Calculated properties

With HSE06 hybrid DFT, we obtain for W substituting for Mo (site 3 of 3) in a sheet of TaMo3ReS10 (1 in 6) a theoretical widest gap near the Fermi level of 1.160 eV and a theoretical gap between filled and empty levels of 1.160 eV. With GW (G0W0 from r2SCAN), we obtain for β-MgMoO4 (C2/m) a theoretical widest gap near the Fermi level of 6.348 eV and a theoretical gap between filled and empty levels of 6.348 eV. In experiments on it, the band gap is 4.97 eV (single crystal, optical absorption edge).